rSCAN run on cubic Hf₃N₄ (I4̄3d) finished: calculated VBM–CBM gap = 2.23 eV; vs experiment: Hf3N4 (cubic (c-Hf3N4), I-43d): band gap 1.8 eV
DFT-PBEsol run on hexagonal Zr₃Si₃N₈ (P6̄) finished: calculated VBM–CBM gap = 2.04 eV
DFT (LDA) run on trigonal Sn₃Si₃C₄Ge₂ (P3m1), -3% [11̄00] uniaxial strain finished: calculated VBM–CBM gap = 0.00 eV
DFT-r2SCAN run on WSn3Te8 (P-6m2) finished: calculated VBM–CBM gap = 0.00 eV
DFT-HSE06 run on tetragonal Sc₄InN₅ (I4/m), +2% biaxial strain parallel to (001), zero out-of-plane strain finished: calculated VBM–CBM gap = 2.02 eV
PBE0@PBE run on HfPtS₂Se₂, 2D sheet finished: calculated VBM–CBM gap = 1.92 eV
DFT-PBE run on orthorhombic CdZn₃Te₄ (Amm2) finished: calculated VBM–CBM gap = 0.83 eV
DFT-r2SCAN run on NiBi4 (P4/nbm) finished: calculated VBM–CBM gap = 0.00 eV
RPBE run on trigonal Zr₂Sn₃S₅Se₅ (P3m1), in the Ti₂Sn₃S₅Se₅ lattice finished: calculated VBM–CBM gap = 0.36 eV
DFT-PBE run on orthorhombic WMo₃N₂ (Imm2), +3% biaxial strain parallel to (001), zero out-of-plane strain finished: calculated VBM–CBM gap = 0.00 eV
AM05 run on rhombohedral CoCu₅Sn₆ (R3̄), -3% equibiaxial strain in (0001) finished: calculated VBM–CBM gap = 0.00 eV
DFT (LDA) run on hexagonal In₂GaAlO₆ (P6̄m2), at p = 8 GPa finished: calculated VBM–CBM gap = 2.29 eV
mBJ run on monoclinic In₃GaAl₂N₆ (Cm) finished: calculated VBM–CBM gap = 1.78 eV
DFT-PBEsol run on tetragonal Mn₆AuZnN₂ (P4/mmm) finished: calculated VBM–CBM gap = 0.00 eV
DFT-PBEsol run on orthorhombic Zn₃O₂S (Imm2), at p = 3 GPa finished: calculated VBM–CBM gap = 0.42 eV
HSE06@PBE run on hexagonal InTe (P6₃/mmc), -2.4% equibiaxial strain in (0001) finished: calculated VBM–CBM gap = 0.83 eV; vs experiment: InTe (P63/mmc): band gap 2.1 eV (film, 1 layer, scanning tunnelling spectroscopy)
TPSS run on zinc-blende CdS, -1% equibiaxial strain in (001) finished: calculated VBM–CBM gap = 1.33 eV; vs experiment: unstrained CdS (zincblende, F-43m): band gap 2.53 eV
DFT-r2SCAN run on cubic La₂BiTiO₆ (Fm3̄m) finished: calculated VBM–CBM gap = 0.00 eV
DFT (LDA) run on Cd2Zn2S3Te (P3m1) finished: calculated VBM–CBM gap = 0.00 eV
DFT-PBEsol run on tetragonal Sr₂ZrHfO₆ (I4/m) finished: calculated VBM–CBM gap = 3.85 eV
HSE06@PBE run on elpasolite Cs₂AgInCl₆, -2% [111] uniaxial strain finished: calculated VBM–CBM gap = 2.25 eV
GW (G₀W₀@PBEsol) run on SnGeO2 (P4mm) finished: calculated VBM–CBM gap = 1.23 eV
HSEsol run on BiNbSe₄, 2D sheet, uniaxial ΔL/L0 = +1.5% along the in-plane direction orthogonal to a shortest lattice vector finished: calculated VBM–CBM gap = 0.00 eV
HSEsol run on Ce2SrPbO6 (R3), -3% biaxial strain in the (11-20) plane finished: calculated VBM–CBM gap = 3.54 eV